Computed values

GFN1-xTB (tight binding) gives In6GaN7 (space group R3) (+2.4% uniaxial strain along [1-100]) an average volume per atom of 16.8 A^3/atom. MACE-MPA-0 (machine-learned potential) gives NbW3Mo (space group Fmm2) (+1% uniaxial strain along [010]) an average volume per atom of 16.4 A^3/atom. DFT-PBEsol gives Mg₃Se₅TeZn₃ (space group P3m1) an average volume per atom of 25.2 A^3/atom. SCAN+rVV10 predicts that GeSe (space group Pm3̄m) has an average volume per atom of 20.2 A^3/atom. Experiment gives GeSe (Pnma) a volume of 22.91 Å³/atom (diffraction). DFT-PBEsol gives CoMnTi₆ (space group I4/mmm) (at a pressure of 1.5 GPa) an average volume per atom of 14.4 A^3/atom. SOGGA predicts that Cu₇MgS₅Se₃ (space group P3m1) (+0.5% (0001) biaxial strain) has an average volume per atom of 18.3 A^3/atom. optB88-vdW gives GeMg₂Se₄ (space group Fd3̄m) an average volume per atom of 24.2 A^3/atom. BLYP gives AuIn2SnBi (space group P3m1) (-1.5% biaxial strain in the (0001) plane) an average volume per atom of 31.9 A^3/atom. PET-OMat-S+D3(BJ) (machine-learned potential) gives Au2CuAgIn4Te8 (space group Amm2) (+3% biaxial strain in the (001) plane) an average volume per atom of 32.7 A^3/atom. DFT-PBEsol predicts that UCd2O5 (space group C2/c) has an average volume per atom of 14.5 A^3/atom. PET-OMat-S (machine-learned potential) gives Au₃V (space group Pm3̄m) an average volume per atom of 17.5 A^3/atom. DFT-PBEsol gives VCr2 (space group P21/m) an average volume per atom of 11.6 A^3/atom. PET-MAD-S 1.6 (machine-learned potential) predicts that ordered Ti₂Ru₃BiSb₀.₅As₀.₅ (space group Cm) (-2% (001) biaxial strain) has an average volume per atom of 16.6 A^3/atom. rVV10 predicts that Nb₂TaTe₈W (space group Imm2) has an average volume per atom of 27.5 A^3/atom. SCAN gives BiBr₂Ca₃Cl (space group P4/mmm) an average volume per atom of 32.1 A^3/atom. MACE-MPA-0 (machine-learned potential) gives Ag₂BaSi (space group R3m) an average volume per atom of 26.5 A^3/atom. MACE-MPA-0+D3(BJ) (machine-learned potential) gives Ag₂HgOSiTe₃ (space group Cm) an average volume per atom of 26.1 A^3/atom. PBEsol+D3(BJ) predicts that ordered Ga₀.₅Al₀.₅P₀.₆₂₅As₀.₃₇₅ (space group Pmm2) (at a pressure of 2 GPa) has an average volume per atom of 20.5 A^3/atom. DFT (r2SCAN) gives CdPb₄S₄Se (space group R3m) (+2.25% [112̄0] uniaxial strain) an average volume per atom of 26.0 A^3/atom. hybrid DFT (HSE06) gives Au6In2Ge (space group C2/m) an average volume per atom of 19.2 A^3/atom. DFT-PBEsol predicts that F₄HNa₅ (space group C2/m) (+0.5% (010) biaxial strain) has an average volume per atom of 12.7 A^3/atom. hybrid DFT (HSE06) gives Al₃CoCu₂LiNbSc (space group Pm) an average volume per atom of 15.2 A^3/atom. DFT-PBEsol gives CuAlTe2 (space group I-42d) (-1.5% uniaxial strain along [001]) an average volume per atom of 26.8 A^3/atom. DFT-PBEsol predicts that S₃SeTe₃Zn₇ (space group R3m) has an average volume per atom of 19.1 A^3/atom. DFT-PBEsol gives FO₂RbSe (space group P2₁/m) (+1.6% (001) biaxial strain) an average volume per atom of 20.5 A^3/atom. DFT-PBEsol gives ordered Cd₀.₅Hg₀.₅S (space group Pna2₁) (+0.75% (001) biaxial strain) an average volume per atom of 25.2 A^3/atom. DFT (r2SCAN) predicts that Cs2SnF2Br4 (space group C2/m) has an average volume per atom of 33.7 A^3/atom. rev-vdW-DF2 predicts that N (space group P6₃/mmc) (remark: doubtful: two programs disagree under rev-vdW-DF2) has an average volume per atom of 22.0 A^3/atom. DFT-PBEsol gives Rb2PdNiH6 (space group P-3m1) an average volume per atom of 14.8 A^3/atom. SevenNet-0 (machine-learned potential) predicts that Cu2MnGeS4 (space group I-42m) (+2% biaxial strain in the (001) plane) has an average volume per atom of 19.5 A^3/atom. DFT-PBEsol predicts that Al₂MgO₆Ti (space group P3̄m1) has an average volume per atom of 11.0 A^3/atom. PET-MAD-S 1.6 (machine-learned potential) gives ordered Cd₀.₅Hg₀.₅Se (space group P4/mmm) an average volume per atom of 23.5 A^3/atom.